Computed values

crystal; space group; case; theory; remark; result; experiment
trigonal palladium ditelluride; P-3m1; -; DFT-PBE; -; "density of states within about 0.2 eV of the Fermi level 0.500 states/eV per atom; mean Fermi velocity 6.216 10⁵ m/s"; -
hexagonal Zr2RuN; P63/mmc; -; AM05; -; density of states within about 0.2 eV of the Fermi level 0.408 states/eV per atom; -
tetragonal HfMoTi2N4; P4mm; -; DFT (r2SCAN); -; density of states within about 0.2 eV of the Fermi level 0.479 states/eV per atom; -
tetragonal NaMgGe; P4/nmm; -; optB88-vdW; doubtful; density of states within about 0.2 eV of the Fermi level 0.472 states/eV per atom; -
trigonal AuCuSn2; P-3m1; -; DFT (r2SCAN); -; "density of states within about 0.2 eV of the Fermi level 0.300 states/eV per atom; mean Fermi velocity 12.00 10⁵ m/s"; -
trigonal Mo2NbCN2; P3m1; in the Ta2NbCN2 lattice; DFT-PBE; -; density of states within about 0.2 eV of the Fermi level 0.337 states/eV per atom; -
orthorhombic MoGeSi; Fdd2; -; SCAN; doubtful; density of states within about 0.2 eV of the Fermi level 0.203 states/eV per atom; -
orthorhombic Nb2TiC3; Immm; -; DFT (LDA); -; density of states within about 0.2 eV of the Fermi level 0.323 states/eV per atom; -
bcc molybdenum; -; -; AM05; -; "density of states within about 0.2 eV of the Fermi level 0.617 states/eV per atom; mean Fermi velocity 8.077 10⁵ m/s; Drude plasma energy (mean over directions) 8.830 eV; resistivity times mean free path, ρλ (mean over directions) 5.878 10⁻¹⁶ Ω m²"; "plasma energy = 7.5 eV; Mo (Im-3m): product of resistivity and mean free path = 7.7 10⁻¹⁶ Ω m² (film, 295 K, by Fuchs' model, Fuchs-Sondheimer fit of resistivity against thickness)"
cubic Ag3Sn; Pm-3m; -; AM05; -; "density of states within about 0.2 eV of the Fermi level 0.316 states/eV per atom; mean Fermi velocity 11.33 10⁵ m/s"; -
trigonal AuPd2In; P-3m1; -; LAK; doubtful; "density of states within about 0.2 eV of the Fermi level 0.364 states/eV per atom; mean Fermi velocity 7.390 10⁵ m/s"; -
tetragonal RuCuTi2; P4/mmm; in the RuCuAl2 lattice; PBE+D2; -; "density of states within about 0.2 eV of the Fermi level 0.881 states/eV per atom; mean Fermi velocity 2.805 10⁵ m/s"; -
Zr3WN4; Pm-3m; -; DFT-PBEsol; -; "density of states within about 0.2 eV of the Fermi level 0.464 states/eV per atom; shear modulus (Hill average) 147.6 GPa; Young's modulus (Hill average) 377.6 GPa; elastic constant C11 592.0 GPa; elastic constant C12 130.6 GPa; elastic constant C44 108.6 GPa"; -
BaAu2; P6/mmm; -; DFT (r2SCAN); -; "density of states within about 0.2 eV of the Fermi level 0.318 states/eV per atom; mean Fermi velocity 6.253 10⁵ m/s; Drude plasma energy (mean over directions) 4.184 eV; Drude plasma energy (in the basal plane) 4.600 eV; Drude plasma energy (along c) 3.192 eV; resistivity times mean free path, ρλ (mean over directions) 24.28 10⁻¹⁶ Ω m²"; -
hexagonal strontium digallide; P6/mmm; -; DFT-PBEsol; -; "density of states within about 0.2 eV of the Fermi level 0.453 states/eV per atom; mean Fermi velocity 5.289 10⁵ m/s; Drude plasma energy (mean over directions) 3.895 eV; Drude plasma energy (in the basal plane) 4.323 eV; Drude plasma energy (along c) 2.853 eV; resistivity times mean free path, ρλ (mean over directions) 19.67 10⁻¹⁶ Ω m²"; -
L12 TaCo3; -; -; DFT (r2SCAN); -; "density of states within about 0.2 eV of the Fermi level 0.706 states/eV per atom; mean Fermi velocity 2.924 10⁵ m/s"; -
rhombohedral HfWMoC2; R3m; -; r2SCAN+SOC; -; density of states within about 0.2 eV of the Fermi level 0.633 states/eV per atom; -
hcp rhenium; -; pressure: 2.5 GPa; rev-vdW-DF2; -; density of states within about 0.2 eV of the Fermi level 0.797 states/eV per atom; -
tetragonal ZrHfC2; P4/mmm; in the ZrTaC2 lattice; DFT-PBEsol; -; "density of states within about 0.2 eV of the Fermi level 0.138 states/eV per atom; shear modulus (Hill average) 205.6 GPa; Young's modulus (Hill average) 504.5 GPa; elastic constant C11 562.5 GPa; elastic constant C12 216.9 GPa; elastic constant C13 133.2 GPa"; -
B2 cobalt aluminide; -; pressure: 3 GPa; DFT-PBEsol; -; "density of states within about 0.2 eV of the Fermi level 0.388 states/eV per atom; mean Fermi velocity 2.979 10⁵ m/s; shear modulus (Hill average) 125.0 GPa; Young's modulus (Hill average) 312.4 GPa; elastic constant C11 321.3 GPa; elastic constant C12 150.5 GPa"; CoAl (Pm-3m) at ambient pressure: Young's modulus = 300 GPa
hexagonal close-packed lanthanum; -; pressure: 8 GPa; r2SCAN+SOC; doubtful; density of states within about 0.2 eV of the Fermi level 1.372 states/eV per atom; -
tetragonal ruthenium(IV) oxide; P42/mnm; under biaxial strain of +3% in the (001) plane; DFT (r2SCAN); -; "density of states within about 0.2 eV of the Fermi level 0.612 states/eV per atom; energy relative to the unstrained cell 23.85 meV/atom; mean in-plane stress, positive in tension 11.70 GPa"; -
rhombohedral antimony; -; under biaxial strain of -1% in the (0001) plane; DFT-PBE; doubtful: the k-mesh, or the interpolation on it, may be too coarse; density of states within about 0.2 eV of the Fermi level 0.092 states/eV per atom; -
WC-type zirconium monotelluride; -; -1.2% axial strain in the [0001] direction; DFT-PBEsol; doubtful; density of states within about 0.2 eV of the Fermi level 0.158 states/eV per atom; -